r2SCAN0 gives Cl<sub>7</sub>Nb<sub>3</sub>Se<sub>5</sub> in P2<sub>1</sub>/m a V/N of 27 Å³ per atom. Measurements on it find a volume of 24.81 Å³/atom (diffraction).
RPBE gives orthorhombic GeS in Pnma (remark: it relaxed far from the starting structure) a low-frequency dielectric constant of 8. Experimentally, it has a static permittivity of 25.1 (along c).
PET-OMat (a learned potential that was trained on PBE), at its own relaxed structure and not DFT's predicts that Heusler MnPd<sub>2</sub>Sn has a heat of formation of -0.4 eV per atom.
optB88-vdW gives titanium beryllide (TiBe<sub>12</sub>) in I4/mmm a heat of formation of -0.1 eV per atom.
PBE+D3 predicts that beta-lithium gallate has a low-frequency dielectric constant of 7. Experimentally, it has a static permittivity of 8.5 (for longitudinal-wave transducer element).
r2SCAN0 gives cadmium arsenide (Cd<sub>3</sub>As<sub>2</sub>) in I4<sub>1</sub>/acd a lattice constant a of 12.744 angstrom and a length of lattice vector c of 25.279 angstrom. Experiment gives it a = 12.67, c = 25.48 Å (α, body-centered tetragonal, single crystal, X-ray Weissenberg photographs).
MS2 gives YLF (LiYF<sub>4</sub>) in I4<sub>1</sub>/a a lattice constant a of 5.157 angstrom and a length of lattice vector c of 10.736 angstrom. Experiment gives LiYF4 (I41/a) a = 5.16 Å (single crystal).
rVV10 predicts that marcasite-type FeSe2 in Pnnm has a lattice constant a of 4.883 angstrom, a length of lattice vector b of 5.866 angstrom and a length of lattice vector c of 3.643 angstrom. Experiment gives it a = 4.8 Å (oP6, on the paper's own axes).
r2SCANh predicts that bismuth tellurochloride (BiTeCl) in P6<sub>3</sub>mc (geometry optimized at the r²SCAN+rVV10 level) has a calculated minimum direct band gap of 1.98 eV. Experiment gives it a band gap of 0.77 eV (an absorption edge that doping may raise slightly, at 5 K, by infrared transmission, on thin flakes).
HSEsol predicts that rutile chromium dioxide in P4<sub>2</sub>/mnm has a V/N of 9 Å³ per atom. Measurements on CrO2 (P42/mnm) find a volume of 9.50 Å³/atom (diffraction).
rev-vdW-DF2 gives dimorphite (tetraarsenic trisulfide) in Pnma a lattice constant a of 9.034 angstrom, a length of lattice vector b of 7.965 angstrom and a length of lattice vector c of 10.227 angstrom. Experiment gives it a = 11.21, b = 9.9, c = 6.58 Å (diffraction, on the paper's own axes).
r2SCAN+D4 predicts that GaS<sub>8</sub>V<sub>4</sub> in F-43m has a V/N of 17 Å³ per atom. In experiments on it, the volume is 17.34 Å³/atom (diffraction).
revTPSS gives AlCu<sub>2</sub>Mn Heusler alloy a V/N of 13 Å³ per atom. Experiment gives AlCu2Mn (Fm-3m) a volume of 13.17 Å³/atom (diffraction).
revPBE+D3 predicts that yttrium orthovanadate (YVO<sub>4</sub>) in I4<sub>1</sub>/amd has a heat of formation of -2.9 eV per atom.
DD-RSH-CAM with spin-orbit coupling gives wurtzite-stannite Cu<sub>2</sub>MgS<sub>4</sub>Si (geometry: r2SCAN) a calculated E<sub>g</sub> of 3.8 eV. Experiment gives Cu2MgS4Si (Pmn21) a band gap of 3.2 eV (powder, UV/Vis/NIR diffuse reflectance).
revPBE gives Fe4O5 in Cmcm a spin magnetic moment μ<sub>S</sub> on the iron atom of 3.46 μB and a spin magnetic moment μ<sub>S</sub> on the oxygen atom of 0.16 μB.
PBE+D3 gives WOCl4 in I4 (remark: D3 may have made this false) a heat of formation of -1.3 eV per atom. In experiments on WOCl4 (I4), the formation enthalpy is -671 kJ/mol, or -1.16 eV/atom (298 K).
rev-vdW-DF2 predicts that Au<sub>3</sub>Tm in Pmmn has a heat of formation of -0.8 eV per atom.
PBEsol predicts that Bi12GeO20 in I23 has a C<sub>33</sub> of 124 GPa, a C<sub>44</sub> of 26.7 GPa and a C<sub>66</sub> of 26.7 GPa. In the lab, Bi12GeO20 (I23) shows a C44 of 25 GPa (single crystal).
r2SCAN0 gives cesium hydroxide (CsOH) in Cmc2<sub>1</sub> a calculated E<sub>g</sub> of 6.6 eV.
BLYP gives galena (lead sulfide) in Fm-3m an electronic contribution to the dielectric constant of 14.1. Experiment gives PbS (Fm-3m) an electronic permittivity of 17.2.
revPBE predicts that Ba<sub>2</sub>O<sub>7</sub>Si<sub>2</sub>Zn in C2/c has a lattice constant a of 8.597 angstrom, a length of lattice vector b of 10.938 angstrom, a length of lattice vector c of 8.614 angstrom and a unit cell parameter beta of 110.79 °.
r2SCAN0 gives claudetite (arsenic trioxide) in P2<sub>1</sub>/c (geometry optimized at the r²SCAN+rVV10 level) a calculated E<sub>g</sub> of 6.0 eV. When it is measured, the band gap is 4.0 eV (monoclinic).
B3LYP gives full-Heusler GaHfPd<sub>2</sub> a magnetic moment of 0.0 Bohr magnetons per atom.
HSE06 predicts that pyrite-type platinum diarsenide has an isotropic shear modulus of 104 GPa, an isotropic Young's modulus of 257 GPa, an isotropic Poisson's ratio of 0.233, a C<sub>11</sub> of 350 GPa, a C<sub>12</sub> of 65.9 GPa and a C<sub>13</sub> of 65.9 GPa.
r2SCAN+D3 predicts that PrH2 in Fm-3m has a heat of formation of -0.7 eV per atom. When PrH2 (Fm-3m) is measured, the formation enthalpy is -200 kJ/mol (single crystal, 298 K).
vdW-DF2 predicts that cesium arsenide (Cs<sub>3</sub>As) in P6<sub>3</sub>cm has a calculated E<sub>g</sub> of 0.0 eV.
PBEsol, Reuss's bound, as under hydrostatic pressure gives manganese metasilicate clinopyroxene a bulk modulus K of 67 GPa. Experiment gives it a bulk modulus of 102 GPa (clinopyroxene P21/c).
HSE06 gives B1 lithium hydride a lattice constant a of 3.994 angstrom. Experiment gives LiH (Fm-3m) a = 4.083 Å (rock-salt, 298 K, natural lithium, x-ray diffraction).
r2SCAN gives silver iodate (AgIO<sub>3</sub>) in Pca2<sub>1</sub> an atomisation energy per atom of 2.85 eV per atom.
RPBE gives rock-salt LiBr in Fm-3m a calculated minimum direct band gap of 4.89 eV. Experimentally, it has a band gap of 7.6 eV (rock salt, mostly low-temperature values).
vdW-DF3-opt2 predicts that hcp scandium in P6<sub>3</sub>/mmc has a speed of sound for longitudinal waves of 5.71 km/s, a transverse sound velocity v<sub>t</sub> of 3.28 km/s and a T<sub>Debye</sub> of 377 K. Experimentally, it has a longitudinal speed of sound of 5.57 km/s (polycrystal, transducer transit time), a transverse speed of sound of 3.07 km/s and a Debye temperature of 360 K (hcp).